DFT results

DFT (r2SCAN) gives YNbB4 [P6/mmm] an enthalpy of formation of -0.79 eV atom⁻¹.
DFT (PBEsol) predicts that Li2Ca6Sc4O11 [R-3m, rhombohedral] has a compression modulus of 102 GPa.
DFT (r2SCAN) predicts that Pd3CuZn5 [I4mm, tetragonal] has a width of the spectral range with hyperbolic behavior of 0.00 eV, a chroma C* of 15, a CIELAB lightness of 87, a CIELAB a* of 1, a CIELAB yellow-blue coordinate b* of 15 and a lowest principal plasma energy of 5.36 eV.
DFT (r2SCAN) gives the (311) surface of Sc2TcAl [Fm-3m, cubic] a work function of 3.54 eV.
DFT (PBEsol) gives Ca3Ta2N4 [P-3m1] a net magnetic moment μ of 0.00 Bohr magnetons per atom.
DFT (r2SCAN) gives GaAl4 [I4/m] a mean atomic volume of 16.1 Å^3/atom.
hybrid DFT (HSE06) predicts that CuInTe2 [I-42d] has a calculated direct band gap of 1.02 eV. Experimentally, it has a band gap of 0.95 eV (chalcopyrite, 298 K).
r2SCAN+rVV10 gives GeSiTe3 [R-3, rhombohedral] (temperature: 300) a r2SCAN-BTE phonon thermal conductivity at 300 K, maximised over all directions of 1.06 W m-1 K-1, a κ_L (avg., isotopically pure, 300 K, r2SCAN-BTE) of 0.88 W m-1 K-1, a Γ_4ph/Γ_total of heat-carrying phonons at 300 K (r2SCAN, BTE) of 18.7 %, a κ-weighted median phonon MFP (r2SCAN, BTE, 300 K) of 16.0 nm, an aa component of the lattice thermal conductivity tensor at 300 K (BTE with r2SCAN force constants) of 1.06 W m-1 K-1 and a BTE-calculated b-direction phonon thermal conductivity κ_ph at 300 K in r2SCAN of 1.06 W m-1 K-1.
isotropic Eliashberg theory in r2SCAN predicts that Ti8C3N4 [C2/m] has a T_c (isotropic Migdal–Eliashberg) of 0.0 K.
hybrid DFT (HSE06) gives Ba4ZrO6 [R-3c, rhombohedral] a calculated energy gap of 4.58 eV.
hybrid DFT (HSE06) gives SnGe5Si4 [I-4] a calculated energy gap of 1.08 eV.
phonons alone in r2SCAN, at 300 K predicts that Y3C12P2 [R-3m] (spin-orbit: if heavy) has an intrinsic (phonon-limited) resistivity ρ_e-ph at T = 300 K (r²SCAN plus SOC correction, if any) of 15.23 μΩ·cm and an electronic mean free path ℓ at T = 300 K from r²SCAN, with any spin–orbit coupling correction included of 15.7 nm.
r2SCAN+rVV10 gives Rb2AlOHF5 [P2, monoclinic] a calculated density of 3.54 g/cc, a decomposition energy ΔE_d (compound minus competing phases) of 60 meV per atom and a cohesive energy (E_coh) of 4.45 eV atom⁻¹.
DFT (r2SCAN) gives BiInS2 [R-3m] a mean atomic volume of 26.2 Å^3/atom.
r2SCAN, for the best-conducting or the mean polarisation predicts that CaY5P2S4 [P-3m1, trigonal] has a lowest plasmon excitation energy (polarization-averaged or polarized along the best-conducting direction) of 1.94 eV.
DFT (r2SCAN) gives Fe2CoNi [Fm-3m, cubic] a net magnetic moment μ of 2.21 Bohr magnetons per atom.
DFT (r2SCAN) gives WP [P-6m2, hexagonal] a shear modulus G of 156 GPa and a modulus of elasticity of 388 GPa.
phonons at Γ and the response to a field (r2SCAN) predicts that Te7Se2 [P2/c, monoclinic] (temperature: 300, bands: hse06, carriers: holes, doping: 19) has a zero-frequency dielectric constant ε(0) given to AMSET of 13.7 and an effective polar phonon frequency in energy units of 10 meV.
phonons alone in r2SCAN, at 300 K predicts that ScCu7As [P4/nmm, tetragonal] (spin-orbit: if heavy) has a phonon contribution to the electrical resistivity at 300 K of 11.88 μΩ·cm and an electronic mean free path ℓ at T = 300 K from r²SCAN, with any spin–orbit coupling correction included of 13.1 nm.
DFT (r2SCAN) gives the (11-24) surface of ZrBeB [P6_3/mmc, hexagonal] a surface energy γ of 2.79 J m⁻².
Boltzmann transport at a constant relaxation time (r2SCAN's bands fitted to HSE06's, with spin-orbit coupling) gives AgCuB2Se4 [P222_1, orthorhombic] (temperature: 900, bands: hse06, doping: 19) an n-type Seebeck coefficient S (10¹⁹ cm⁻³, 900 K, CRTA) of -349 uV/K, a conductivity effective mass m*_c for 10¹⁹ cm⁻³ n-type doping at 900 K of 0.50 m₀, a Fermi surface complexity factor at an electron concentration of 10¹⁹ cm⁻³ and 900 K of 1.0, a power factor S²σ at optimal electron doping at 900 K for a relaxation time of 10 fs of 38.4 μW/(cm K²), a peak thermoelectric power factor (PF) for electrons along the most favorable axis at 900 K with a constant relaxation time of 10 fs of 53.6 μW/(cm K²) and a thermoelectric power factor (PF) anisotropy ratio, best/worst axis, with electron doping optimized for the best axis (T = 900 K) of 2.1.
hybrid DFT (HSE06) gives monoclinic Gd2O3 [C2/m] a calculated energy gap of 5.29 eV. In the lab, it shows an optical gap of 5.1 eV (roughly, at an unstated temperature, by electron energy-loss spectroscopy, on a thinned polycrystal).
DFT (r2SCAN) predicts that Hf7Te2S [R-3m] has an enthalpy of formation of -0.58 eV atom⁻¹.
hybrid DFT (HSE06) predicts that Ac2Ge2O7 [P2_1/c, monoclinic] has a calculated energy gap of 5.34 eV.
r2SCAN, from the Fermi surface predicts that NiTeS [Pnma, orthorhombic] has a mean intraband plasma frequency of 2.85 eV.
r2SCAN+rVV10 predicts that TlNbO2F2 [Pc, monoclinic] (remark: without LO-TO splitting) has a maximum zone-center phonon frequency (no LO-TO splitting) of 929 1/cm.
r2SCAN+rVV10 predicts that CuBe2GaSe4 [I-4, tetragonal] has a calculated energy gap of 1.77 eV.
hybrid DFT (HSE06) gives CaMg2H6 [P-31m, trigonal] a net magnetic moment μ of 0.00 Bohr magnetons per atom.
hybrid DFT (HSE06) gives ScTeI [Pmmn, orthorhombic] a calculated direct band gap of 1.37 eV and a calculated electronic band gap E_g with SOC included of 1.09 eV.
r2SCAN+rVV10 gives antifluorite Mg2Sn a compression modulus of 47 GPa. Measurements on it find a bulk modulus of 41.3 GPa (single crystal, from measured single-crystal elastic constants).
DD-r2SCANH with spin-orbit coupling predicts that LaPaO4 [R-3m, rhombohedral] has a calculated energy gap of 5.38 eV.
DFT (PBEsol) gives the (001) surface of Zr8Ta3SbO26 [Pnc2] a surface energy γ of 1.60 J m⁻².